La3ThN4 (100) surface (Pm-3m, no. 221) / r2SCAN / adsorption energy of whole NH3 in r2SCAN: -0.68 eV
Re5Fe2Al3Sb2 (I4mm, no. 107) / r2SCAN / volume: 16.4 Å³/atom
Mg5Zn4O9 (P-3m1, no. 164) / HSE06 / calculated least direct gap: 4.60 eV
Ba2Sb (110) surface (I4/mmm, no. 139) / PBEsol / surface energy: 0.49 J/m2
Bi2CuO4 (P4/ncc, no. 130) / r2SCAN / largest atomic moment: 0.62 μB / magnetisation: 0.00 T / lead of parallel spins over the best other order: -11 meV per magnetic atom [measured: ordered moment = 0.85 μB (for Cu, by neutron diffraction)]
Ba12Lu22AgScO48 (Pm, no. 6) / HSE06 / calculated band gap with spin-orbit coupling: 1.53 eV
Ge(SO4)2 (P21/c) / HSE06 / formation energy: -1.30 eV/atom
CdCl2 (P42/mnm) / r2SCAN+rVV10 / magnetic moment: 0.00 μB/atom
Tm2ZrS5 (Pnma, no. 62) / r2SCAN+rVV10 / shear modulus: 52 GPa / Young's modulus: 132 GPa
Ca3SiO5 (I4/m, no. 87) / r2SCAN / volume: 12.3 Å³/atom [measured: Ca3SiO5 (Cm): volume = 13.36 Å³/atom (diffraction)]
BiAuTe3Cl (0001) surface (P-3m1, no. 164) / r2SCAN+D4 / work function: 5.95 eV
Bi4GeTe7 (P-3m1), neutral Te vacancy / r2SCAN+rVV10 / change of the net moment by a vacancy: 0.00 μB